Task: estimate the HSE06 on r2SCAN+rVV10 geometries result for monoclinic (P21/c) ZrO2 with Sr on 3.12% of the cation sites and compensating vacancies on 1.56% of the O sites (clamped to the polar phase's (001) plane at -3% biaxial strain, in its own lowest orientation, one quasi-random Zr31SrO63 cell) (remark: not checked against measurements).
Answer: calculated band gap (counting any defect levels) 5.30 eV

Task: estimate the HSE06 on r2SCAN+rVV10 geometries result for perovskite SrHfO₃ with 2 substitutional Ta_Hf and 1 V_Sr in 8 formula units (relaxed to zero stress, lowest-energy configuration sampled, SG P1) (remark: not checked against measurements).
Answer: calculated band gap 5.19 eV

Task: estimate the DFT (LDA) result for perovskite SrTiO3 ((110) film clamped to the lattice of SrVO3, space group Imma) (remark: not checked against measurements).
Answer: calculated band gap 2.03 eV

Task: estimate the HSE06 on r2SCAN+rVV10 geometries result for a 2D In₂S₃ monolayer of the α-In₂Se₃ structure type (under -4% biaxial strain, relaxed from a polar initial structure, fourfold-coordinated metal at the bottom and sixfold-coordinated metal on top) (remark: not checked against measurements; another form is lower than the polar one).
Answer: calculated band gap 2.08 eV

Q: What does HSE06 on r2SCAN+rVV10 geometries give for B-substituted wurtzite Al₀.₆₇Sc₀.₃₃N (16.7% cation-site substitution) ((0001) film, +1% biaxial strain, Al₂₄Sc₁₆B₈N₄₈ SQS cell, homogeneous polarization switching via the h-BN-like structure)?
A: The calculated band gap (at the transition state) is 2.55 eV.

Q: What does DFT-PBEsol give for antipolar orthorhombic Pbca HfO₂ with a calcium cation fraction of 3.12% and a compensating oxygen-vacancy concentration of 1.56% of O sites (epitaxially strained to the (111) plane of the polar phase at +2% biaxial strain, in its own lowest-energy orientation, single Hf₃₁CaO₆₃ SQS) (remark: not checked against measurements)?
A: The calculated band gap (counting any defect levels) is 4.11 eV.

Task: estimate the DD-PBE0 on r2SCAN+rVV10 geometries result for NdInO3 (Pnma) (remark: 4f levels left out).
Answer: calculated band gap 4.67 eV
In the lab, it shows a band gap of 4.13 eV (orthorhombic perovskite, ceramic, diffuse reflectance spectroscopy).

Task: estimate the DFT-r2SCAN result for tetragonal (P42/nmc) HfO₂:Ba with Ba at a cation-site fraction of 3.12% and compensating V_O at an O-site fraction of 1.56% (epitaxially strained to the (111) plane of the polar phase at +1% biaxial strain, in its own lowest-energy orientation, single Hf₃₁BaO₆₃ SQS) (remark: not checked against measurements; the tetragonal cell is distorted, and is tetragonal only on average).
Answer: calculated band gap (counting any defect levels) 4.66 eV

Q: What does HSE06 on r2SCAN+rVV10 geometries give for Sr-substituted wurtzite ZnO (4.17% cation-site substitution) (zero stress, one Zn₄₆Sr₂O₄₈ SQS supercell, coherent switching path through the planar layered-hexagonal structure)?
A: The calculated band gap (at the transition state) is 2.76 eV.

Q: What does HSE06 on r2SCAN+rVV10 geometries give for Y,Sc-codoped polar orthorhombic (Pca2_1) ZrO₂ with Y on 3.12% and Sc on 3.12% of the cation sites and compensating vacancies on 1.56% of the O sites (fully relaxed, single Zr₃₀YScO₆₃ SQS) (remark: not checked against measurements)?
A: The calculated band gap (counting any defect levels) is 4.94 eV.

Task: estimate the HSE06 on r2SCAN+rVV10 geometries result for anatase (TiO₂).
Answer: calculated band gap 3.69 eV
In experiments on it, the band gap is 3.14 eV (anatase, powder, single-beam photoacoustic spectroscopy).

Task: estimate the HSE06 on r2SCAN+rVV10 geometries result for Dy-doped polar orthorhombic Hf₀.₅Zr₀.₅O₂ (Pca2₁) with Dy on 6.25% of cation sites and charge-compensating vacancies on 1.56% of O sites (fully relaxed at zero stress, one Hf₁₅Zr₁₅Dy₂O₆₃ special quasirandom structure, uniform switching path that exchanges the polar and spacer layers) (remark: 4f levels left out).
Answer: calculated band gap (at the transition state) 5.19 eV

Task: estimate the HSE06 on r2SCAN+rVV10 geometries result for tetragonal (P42/nmc) HfO₂:Ba with Ba at a cation-site fraction of 6.25% and compensating V_O at an O-site fraction of 3.12% (epitaxially strained to the (001) plane of the polar phase at 0% biaxial strain, in its own lowest-energy orientation, single Hf₃₀Ba₂O₆₂ SQS) (remark: not checked against measurements; the tetragonal cell is distorted, and is tetragonal only on average).
Answer: calculated band gap (counting any defect levels) 5.85 eV

Task: estimate the HSE06 on r2SCAN+rVV10 geometries result for Ce-doped t-HfO₂ (P42/nmc, 12.5% Ce on cation sites) (epitaxially strained to the (111) plane of the polar phase at -2% biaxial strain, in its own lowest-energy orientation, single Hf₂₈Ce₄O₆₄ SQS) (remark: not checked against measurements; the tetragonal cell is distorted, and is tetragonal only on average).
Answer: calculated band gap (counting any defect levels) 3.98 eV

Q: What does HSE06 on r2SCAN+rVV10 geometries give for Mg-doped polar orthorhombic Hf₀.₅Zr₀.₅O₂ (Pca2₁) with Mg on 3.12% of cation sites and charge-compensating vacancies on 1.56% of O sites ((111) thin film, in-plane biaxial strain +2%, one Zr₁₆Hf₁₅MgO₆₃ quasirandom supercell, homogeneous ferroelectric switching along the Pbcm path in which O²⁻ penetrates the cation planes)?
A: The calculated band gap (at the transition state) is 5.04 eV.

Task: estimate the DFT-PBEsol result for wurtzite-type AlN with calcium substituted on 8.33% and titanium on 8.33% of the cation sites ((0001) film, -2% epitaxial strain, one Al₄₀Ca₄Ti₄N₄₈ SQS supercell) (remark: the same calculation in HSE06 missed its lab check).
Answer: calculated band gap (counting any defect levels) 1.72 eV

Task: estimate the DFT-PBEsol result for tetragonal (P42/nmc) Hf₀.₅Zr₀.₅O₂:Lu with Lu at a cation-site fraction of 6.25% and compensating V_O at an O-site fraction of 1.56% (epitaxially strained to the (001) plane of the polar phase at 0% biaxial strain, in its own lowest-energy orientation, single Hf₁₅Zr₁₅Lu₂O₆₃ SQS) (remark: not checked against measurements; the tetragonal cell is distorted, and is tetragonal only on average).
Answer: calculated band gap (counting any defect levels) 4.07 eV

Q: What does HSE06 on r2SCAN+rVV10 geometries give for ZrO₂:Mg (3.12 cat%) in the monoclinic P21/c phase with compensating V_O on 1.56% of sites (epitaxially strained to the (111) plane of the polar phase at +2% biaxial strain, in its own lowest-energy orientation, single Zr₃₁MgO₆₃ SQS) (remark: not checked against measurements)?
A: The calculated band gap (counting any defect levels) is 5.17 eV.

Q: What does DFT-HSE06 give for Hf₀.₅Zr₀.₅O₂, tetragonal, S.G. P42/nmc, cation sites 6.25% La and 6.25% Ta (fully relaxed, single Hf₁₄Zr₁₄La₂Ta₂O₆₄ SQS) (remark: not checked against measurements)?
A: The calculated band gap (counting any defect levels) is 5.52 eV.

Task: estimate the HSE06 on r2SCAN+rVV10 geometries result for layered hexagonal phase of GaN with an ytterbium cation fraction of 8.33%, constrained to stay flat (fully relaxed, single Ga₄₄Yb₄N₄₈ SQS) (remark: this method missed its lab check; 4f levels left out).
Answer: calculated band gap (counting any defect levels) 2.60 eV

Task: estimate the DD-PBE0 on r2SCAN+rVV10 geometries result for perovskite SrTiO3 with 3 Y for Sr and 3 Al for Ti in 8 formula units (one quasi-random cell, stress-free, space group P1) (remark: not checked against measurements).
Answer: calculated band gap 3.96 eV

Task: estimate the HSE06 on r2SCAN+rVV10 geometries result for Ti-doped t-HfO₂ (P42/nmc, 6.25% Ti on cation sites) (epitaxially strained to the (001) plane of the polar phase at -3% biaxial strain, in its own lowest-energy orientation, single Hf₃₀Ti₂O₆₄ SQS) (remark: not checked against measurements; the tetragonal cell is distorted, and is tetragonal only on average).
Answer: calculated band gap (counting any defect levels) 5.21 eV

Task: estimate the DFT (LDA) result for wurtzite-type AlN with calcium substituted on 16.7% and silicon on 16.7% of the cation sites ((0001) film, -3% epitaxial strain, one Al₃₂Ca₈Si₈N₄₈ SQS supercell) (remark: the same calculation in HSE06 missed its lab check).
Answer: calculated band gap (counting any defect levels) 2.74 eV

Q: What does DFT (LDA) give for a 0°-aligned BN/BN bilayer (bottom layer Ab, top layer Bc) (under -4% biaxial strain, stacking listed bottom to top, anions in uppercase) (remark: not checked against measurements)?
A: The calculated band gap is 4.55 eV.